Within WC, Mn3AuZn2 in Cmmm is found to have a density of states within about 0.2 eV of the Fermi level of 0.856 states/eV per atom, a spin polarisation near the Fermi level of -57.44 % and a largest spin moment on one atom of 3.263 μB. YInGa2O6 in R3 (on the lattice of ScInGa2O6) was studied in DFT (PBEsol), where its mean distance to the nearest neighbour equals 2.001 Å and its mean distance from the Y site to its 6 nearest neighbours equals 2.229 Å. Experiment gives LiNbO3 (R3c) a volume of 10.62 Å³/atom (300 K, diffraction). Within DFT (PBEsol), LiNbO3 in P21/c is found to have a volume of 11.9 Å³/atom. Within WC, NbW2Re in P4mm (remark: doubtful: it includes the strain energy of another functional's geometry) is found to have a formation energy of -0.08 eV/atom. Within DFT (PBE), Fe3AsO7 in R3m (magnetic moments reversed on every other (0001) plane) is found to have a lattice constant a of 8.204 Å, a lattice constant c of 7.013 Å, a density of 4.320 g/cm³ and a mean distance to the nearest neighbour of 1.803 Å. CoNiAl2 in Pmc21 was studied in PET-OMat-S (machine-learned potential), where its formation energy equals -0.46 eV/atom. Within DFT (PBEsol), Cu is found to have a density of states within about 0.2 eV of the Fermi level of 0.299 states/eV per atom and a mean Fermi velocity of 10.87 10⁵ m/s. MgP2TiSe6 in C2 was studied in HSE06+D3(BJ)-ATM (remark: not the ground state), where its largest spin moment on one atom equals 1.319 μB. Within r2SCAN meta-GGA, a 2D slab of MoW3Se6Te2 (+2% in-plane uniaxial strain perpendicular to the shortest lattice vector) (remark: doubtful) is found to have an ionization energy of 4.97 eV. Within rev-vdW-DF2, Pb2RuTaO6 in Pmm2 is found to have a net magnetic moment of 0.09 μB/atom. Within DFT (PBEsol), SiGe5N8 in Pm (+0.75% strain applied along the [001] axis) is found to have a longest distance from Ge to its first shell of neighbours of 1.877 Å and a mean transverse strain of -0.225 %. InGaS2 in Pmn21 (on the lattice of InGaSe2) was studied in DFT (PBEsol) (remark: without LO-TO splitting), where its highest zone-center phonon frequency equals 332 cm-1.